Simulation summary

Crystal; Symmetry; Case; Method; Remark; Result; experiment
trigonal ZrTaNb; P3m1; -; PBEsol; -; "reflectance at 589 nm 56.77 %; extinction coefficient at 589 nm 3.187; refractive index at 193 nm 0.911; extinction coefficient at 193 nm 2.768"; -
rhombohedral Cd4ZnS5; R3m; (0001) biaxial strain, ε = +0.8%; vdW-DF2; -; hole mass (harmonic mean over directions) 0.330 m_e; -
MgSc2TiO; P4/mmm; -; r²SCAN; -; formation energy -1.23 eV/atom; -
tetragonal Ru2NiAl3; P4/mmm; -; MACE-MPA-0 (machine-learned potential); -; formation energy -0.69 eV/atom; -
Zn2Pb2SSe2Te; Amm2; -; MACE-MPA-0 (machine-learned potential); -; formation energy -0.44 eV/atom; -
trigonal Mo2IrO6; P-3m1; -; LDA; not the ground state; formation energy -1.77 eV/atom; -
monoclinic Au5Sn; C2/m; -; MACE-MPA-0 (machine-learned potential); -; volume 19.1 Å³/atom; Au5Sn (R32): volume = 17.88 Å³/atom (diffraction)
Ba2Cu2BiAs; P-6m2; at 1.5 GPa; SevenNet-l3i5 (machine-learned potential); -; volume 27.5 Å³/atom; -
tetragonal Ti3Ag2; I4/mmm; -; PBEsol; -; "elastic constant C33 143.4 GPa; elastic constant C44 85.90 GPa; Poisson's ratio (Hill average) 0.343; longitudinal speed of sound in a polycrystal 5.066 km/s; transverse speed of sound in a polycrystal 2.475 km/s; elastic Debye temperature 325.4 K"; -
orthorhombic Cu3Ga2Sn; Amm2; -; PBEsol; -; formation energy 0.05 eV/atom; -
tetragonal Mo2N (dimolybdenum nitride); P42/mnm; -; RPA@r2SCAN; -; formation energy -0.19 eV/atom; Mo2N (phase not stated): formation enthalpy = -19.5 kcal/mol (298.15 K, combustion calorimetry)
hexagonal Gd6CoTe2; P-62m; -; HSE06; doubtful; largest spin moment on one atom 7.202 μB; -